Simulation summary

triclinic RuBiO5 [P1] by HSE06 with spin-orbit coupling where it matters, over all directions (remark: without spin-orbit coupling) → average electron effective mass 1.74 m_0
orthorhombic BaCl2O8 [Fddd] by r2SCAN+rVV10, without spin-orbit coupling, over all directions → average electron effective mass 0.77 m_0
orthorhombic InPrBa2Se5 [Cmc2_1] by HSE06 with spin-orbit coupling where it matters (remark: without spin-orbit coupling) → average electron effective mass 0.25 m_0
Aurivillius-phase Nb2Bi2BaO9 by r2SCAN, without spin-orbit coupling, over all directions → average electron effective mass 0.46 m_0
WZ InP by r2SCAN, without spin-orbit coupling, over all directions → average electron effective mass 0.09 m_0 [measured: InP (P63mc): electron mass = 0.078 m_e (nanostructure, along c, magneto-photoluminescence up to 29 T)]
stannite Ag2CdGeSe4 [I-42m] by HSE06 with spin-orbit coupling where it matters, over all directions → average electron effective mass 0.11 m_0
orthorhombic CdLi2GeS4 [Pmn2_1] by r2SCAN+rVV10, without spin-orbit coupling, over all directions → average electron effective mass 0.30 m_0
tetragonal Sn2InBr5 [I4/mcm] by HSE06 with spin-orbit coupling where it matters, over all directions → average electron effective mass 0.45 m_0
hexagonal GaYO3 [P6_3cm] by r2SCAN, without spin-orbit coupling, over all directions → average electron effective mass 0.41 m_0
inverse perovskite Sr3GeO [Pnma] by HSE06 with spin-orbit coupling where it matters, over all directions → average electron effective mass 0.26 m_0
monoclinic Al2GaN3 [Cm] by r²SCAN → average electron effective mass 0.28 m_0
AgCd2InSe4 [I-42m] by r2SCAN+rVV10 → average electron effective mass 0.09 m_0
chalcopyrite InAgS2 [I-42d] by HSE06 with spin-orbit coupling where it matters, over all directions → average electron effective mass 0.17 m_0
monoclinic In2Si2O7 [C2/m] by HSE06 with spin-orbit coupling where it matters, over all directions → average electron effective mass 0.39 m_0
hexagonal WSi2 by HSE06 with spin-orbit coupling where it matters, over all directions → average electron effective mass 0.43 m_0
cinnabar (HgS) by r2SCAN+rVV10, without spin-orbit coupling, over all directions → average electron effective mass 0.53 m_0 [measured: HgS (zinc blende, F-43m): electron mass = 0.05 m_e]